DFT results

| Formula | Symmetry | Case | experimental value | Method | Remark | Result |
|---|---|---|---|---|---|---|
| CeZn5 | P6/mmm | +2.4% biaxial strain in the (11-20) plane, other dimensions held | - | DFT (PBEsol) | - | largest spin moment on one atom 0.562 μB; energy relative to the unstrained cell 10.32 meV/atom; mean in-plane stress, positive in tension 4.325 GPa |
| HfSSe | - | nanosheet | - | HSE06 hybrid DFT | - | electron affinity 4.80 eV |
| TiNi2Cu | Fm-3m | fixed TiNi2Au cell | - | DFT (PBEsol) | - | density of states within about 0.2 eV of the Fermi level 0.969 states/eV per atom; mean Fermi velocity 3.264 10⁵ m/s; largest spin moment on one atom 0.000 μB |
| yttrium niobate | I-4m2 | - | - | DFT (PBEsol) | doubtful | electron effective mass 0.46 electron masses |
| NaIrSi3 | I4mm | - | - | SevenNet-0 (machine-learned potential) | doubtful: it relaxed to a cell whose proportions differ from the given one's by over 8%; without LO-TO splitting | highest zone-center phonon 364 cm⁻¹ |
| ordered Ga0.5Al0.5As0.5Sb0.5 | P3m1 | under uniaxial strain of -1.6% in the [0001] direction | - | PET-OMAD-S (machine-learned potential) | without LO-TO splitting | highest zone-center phonon 321 cm⁻¹ |
| GaAl5P3As3 | P3m1 | - | - | PBEsol+D3(BJ) | - | volume 21.2 Å³ per atom |
| SrBiO3 | P21/c | - | - | r2SCAN meta-GGA | - | formation energy -2.03 eV per atom |
| ordered Ge1.5Si1.5N4 | R3 | under uniaxial strain of +1.5% in the [0001] direction | - | DFT (PBEsol) | - | mean transverse strain -0.296 % |
| Zn2ScAl3O8 | Cm | - | - | r2SCAN+rVV10 | - | electron effective mass 0.39 electron masses |
| Ta | Im-3m | - | volume 18.01 Å³/atom (diffraction) | r2SCAN meta-GGA | - | volume 18.2 Å³ per atom |
| CoPtCu | P3m1 | - | - | DFT (PBEsol) | - | lattice constant a 2.639 Å; lattice constant c 6.292 Å; density 13.90 g/cm³; mean distance to the nearest neighbour 2.531 Å; shortest distance from Pt to its first shell of neighbours 2.609 Å; longest distance from Pt to its first shell of neighbours 2.677 Å |